Computed values

Nb$_{3}$Sn$_{2}$ (P4/mbm, tetragonal)
functional: r2SCAN meta-GGA
a: 7.315 Å
c-axis lattice parameter: 3.704 Å
calculated density: 8.649 g/cm^3
mean distance to the closest neighbouring atom: 2.776 Å

C6H6F8O6 (C2/c), at 4 GPa
functional: rVV10
a: 19.14 Å
b-axis lattice constant: 4.892 Å
c-axis lattice parameter: 10.06 Å
calculated density: 2.383 g/cm^3
mean distance to the closest neighbouring atom: 1.237 Å
shortest C nearest-neighbour distance: 1.249 Å
measured: C6H6F8O6 (C2/c): a = 21.793, b = 5.254, c = 10.807 Å (single crystal, 293 K, single-crystal diffraction, on the paper's own axes)

Pd$_{5}$AuBi$_{4}$ (Immm, orthorhombic)
functional: r2SCAN meta-GGA
a: 3.899 Å
b-axis lattice constant: 8.723 Å
c-axis lattice parameter: 12.55 Å
calculated density: 12.18 g/cm^3
mean distance to the closest neighbouring atom: 2.805 Å
shortest Bi nearest-neighbour distance: 2.796 Å

MnTiF$_{6}$ (Fm-3m, cubic), -0.5% equibiaxial strain in (111)
functional: DFT (PBEsol)
a: 7.896 Å
calculated density: 2.925 g/cm^3
mean distance to the closest neighbouring atom: 1.900 Å
shortest Mn nearest-neighbour distance: 2.073 Å
largest Mn–ligand distance in the first coordination shell: 2.073 Å
(111) out-of-plane strain: 0.717 %
measured: unstrained MnTiF6 (VF3 type, R-3c): density = 3.09 g/cm³ (powder, X-ray density)

Co$_{3}$Ni$_{3}$GeSi$_{5}$ (Pmm2, orthorhombic), -1.5% equibiaxial strain in (001)
functional: DFT (PBEsol)
a: 2.821 Å
b-axis lattice constant: 3.297 Å
c-axis lattice parameter: 14.34 Å
calculated density: 7.047 g/cm^3
mean distance to the closest neighbouring atom: 2.329 Å
shortest Ge nearest-neighbour distance: 2.327 Å

MnFePtNi (Pmmm), at 3 GPa
functional: DFT (PBEsol)
a: 3.620 Å
b-axis lattice constant: 3.641 Å
c-axis lattice parameter: 3.666 Å
calculated density: 12.53 g/cm^3
mean distance to the closest neighbouring atom: 2.567 Å

LaF$_{2}$I (R-3m, rhombohedral), +3% equibiaxial strain in (0001)
functional: r²SCAN+D3(BJ)
a: 4.334 Å
c-axis lattice parameter: 34.02 Å
calculated density: 5.470 g/cm^3
mean distance to the closest neighbouring atom: 2.644 Å
shortest La nearest-neighbour distance: 2.368 Å
largest La–ligand distance in the first coordination shell: 2.731 Å

Hf$_{3}$Co$_{6}$B$_{3}$Si$_{2}$Ge (Fmm2, orthorhombic), -2.25% equibiaxial strain in (001)
functional: r2SCAN meta-GGA
a: 4.965 Å
b-axis lattice constant: 14.90 Å
c-axis lattice parameter: 9.225 Å
calculated density: 10.22 g/cm^3
mean distance to the closest neighbouring atom: 2.191 Å
shortest Hf nearest-neighbour distance: 2.640 Å